First-principles data

Q: What does HSE06 give for FrRbMnF6 (F-43m)?
A: The average volume per atom is 20.4 Å3/atom.

Task: estimate the r2SCAN+rVV10 result for the (010) surface of PtNiCu3 (Imm2) (5.3 Å film).
Answer: computed bandgap energy 0.00 eV

Q: What does r2SCAN+D3(BJ) give for Pt4S3Te5 (P3m1)?
A: The unit cell dimension a is 3.875 angstrom and the lattice parameter c is 20.52 angstrom.

Q: What does HSE06 give for Ba4MnCuSi6 (Fmm2) (remark: not the ground state)?
A: The computed bandgap energy is 0.00 eV.

Q: What does HISS give for strontium dialuminate (SrAl4O7) (C2/c)?
A: The computed largest energy gap near the Fermi level is 6.516 eV and the computed E_gap (HOMO-LUMO) is 6.516 eV.
When SrAl4O7 (C2/c) is measured, the optical gap is 5.11 eV (powder, doped with 15% Dy3+, combustion synthesis, UV absorption).

Q: What does PBEsol+SOC give for GdPd2Si2 (Fmmm)?
A: The computed bandgap energy is 0.00 eV.

Task: estimate the r2SCAN result for the CaMgAg5(100) surface (I-4m2) (3.5 Å slab).
Answer: mean nearest-neighbour distance 2.779 angstrom, separation of the film's two opposite outermost atomic planes 2.704 angstrom and separation of the closest pair of atoms 2.661 angstrom

Task: estimate the HSE06 result for the Bi_S defect in monoclinic AgCNS (1 out of 8).
Answer: computed largest energy gap near the Fermi level 1.528 eV, computed E_gap (HOMO-LUMO) 1.078 eV, total spin moment m_s of the cell 1 μB and largest on-site spin moment 0.151 μB
In the lab, AgCNS (C2/c) shows a band gap of 3.4 eV (powder, nanostructure, diffuse reflectance).

Task: estimate the r2SCAN+D3(BJ) result for a 2D slab of HfTaS2Se2 (C2/m) (4-layer slab).
Answer: energy of cleavage 0.45 J/m^2

Task: estimate the PET-MAD-S 1.6 (machine-learned potential) result for BaAuSbSe3 (P2_1/m).
Answer: average volume per atom 28.1 Å3/atom

Task: estimate the r2SCAN+D3(BJ) result for N substituting for O (site 1 of 3) in Sr3V2O5H2 (Immm) (5% N) (remark: not the ground state).
Answer: density of states within about 0.4 eV of the Fermi energy 0.163 states/eV per atom, spin polarisation near the Fermi level 98.85 %, total spin moment m_s of the cell 15 μB and largest on-site spin moment 1.459 μB

Q: What does PET-OMAD-S (machine-learned potential) give for Zr2TiRuN4 (P2_1/m)?
A: The average volume per atom is 10.5 Å3/atom.

Q: What does r2SCAN give for the Ti5Mn4Cu(110) surface (P4/mmm) (8.4 Å slab) (remark: doubtful)?
A: The density of states within about 0.2 eV of the Fermi energy is 0.837 states/eV per atom, the spin polarisation near the Fermi level is -42.94 % and the largest on-site spin moment is 3.413 μB.

Task: estimate the PET-OMAD-S (machine-learned potential) result for ZrTiSn2S4Se4 (P-1) (remark: doubtful: it includes the strain energy of another functional's geometry).
Answer: enthalpy of mixing ΔH_mix from the C2/m end members ZrSnS2Se2 and TiSnS2Se2 3.754 meV atom⁻¹

Task: estimate the HSE06 result for In substituting for Sn (next to 2 Si and 2 Sn) in Sn3Ge8Si (Pmm2) (1 in 12).
Answer: computed E_gap (HOMO-LUMO) 0.000 eV

Q: What does r2SCAN+rVV10+SOC give for Nb2Pt2Ag5Pd3 (Cm)?
A: The density of states within about 0.4 eV of the Fermi energy is 0.566 states/eV per atom.

Task: estimate the PBEsol result for a neutral Zr vacancy (site 1 of 2) in Zr2TiGeO8 (P1) (36-atom cell, from the pure elements).
Answer: formation enthalpy 15.46 eV

Q: What does r2SCAN give for Mo3ReS5Se3 (Cm)?
A: The density of states within about 0.4 eV of the Fermi energy is 0.248 states/eV per atom.

Q: What does r2SCAN give for the Mg_i (q = 0) defect in Mg7TiH16 (Fm-3m) (calculated in a cell of 24 atoms)?
A: The density of states within about 0.4 eV of the Fermi energy is 0.076 states/eV per atom and the total spin moment m_s of the cell is 0.141 μB.

Task: estimate the MACE-MPA-0 (machine-learned potential) result for Sr2SiO4 (Fddd).
Answer: Voigt–Reuss–Hill shear modulus 35.03 GPa, E_VRH 92.21 GPa, highest Γ-point phonon frequency of the simulation cell 867.7 1/cm, Voigt-Reuss-Hill Poisson ratio ν_VRH 0.316, polycrystalline longitudinal elastic wave velocity v_l 5.682 km s⁻¹ and transverse wave speed c_T in a polycrystalline solid 2.945 km s⁻¹

Q: What does r2SCAN+SOC give for the Ge_As defect in VMn2As (Fm-3m) (1 out of 8)?
A: The substitution energy E_sub is -0.31 eV.

Task: estimate the MACE-MPA-0 (machine-learned potential) result for MoRhPt (I4mm).
Answer: Voigt–Reuss–Hill shear modulus 121.0 GPa, E_VRH 314.1 GPa, c11 439.2 GPa, c12 144.4 GPa, c13 187.4 GPa and c33 410.4 GPa

Task: estimate the optPBE-vdW result for the Sc_Ti defect in TiW6 (R-3m) (1 out of 4) (remark: doubtful: it includes the strain energy of another functional's geometry).
Answer: substitution energy E_sub 1.01 eV

Task: estimate the r2SCAN result for Bi replacing Al in D03 AlCu3 (6.25% Bi doping) (remark: doubtful).
Answer: density of states within about 0.4 eV of the Fermi energy 0.232 states/eV per atom

Q: What does r2SCAN give for the NaScGe2O6 pyroxene(001) surface (5.3 Å slab)?
A: The surface energy per unit area is 1.28 J/m^2.

Q: What does r2SCAN+D3(BJ)-ATM give for the Au4Ag5In(100) surface (C2/m) (7.2 Å slab)?
A: The workfunction is 4.33 eV.

Task: estimate the PBEsol result for RhPd4 (R-3m).
Answer: density of states within about 0.2 eV of the Fermi energy 1.932 states/eV per atom, Voigt–Reuss–Hill shear modulus 72.28 GPa, E_VRH 195.5 GPa, c11 333.1 GPa, c12 175.3 GPa and c13 154.1 GPa

Q: What does MACE-MPA-0 (machine-learned potential) give for Cd substituting for In (site 3 of 3) in AgIn5 (P4/mmm) (1 in 20)?
A: The substitution energy E_sub is 0.01 eV.

Q: What does PBEsol give for the (010) surface of MgCd3SSe3 (Cm) (8.5 Å film)?
A: The electron affinity χ is 4.13 eV.

Q: What does HSE06 give for the Va_Ni (q = 0) defect (site 2 of 3) in VNi7 (P-6m2) (calculated in a cell of 24 atoms)?
A: The density of states within about 0.4 eV of the Fermi energy is 0.743 states/eV per atom.

Task: estimate the HSE06 result for Mg7Y3Ru (P6_3/mmc).
Answer: density of states within about 0.4 eV of the Fermi energy 0.518 states/eV per atom

Q: What does MACE-MPA-0 (machine-learned potential) give for CoAu3Al6 (P3m1)?
A: The average volume per atom is 16.5 Å3/atom.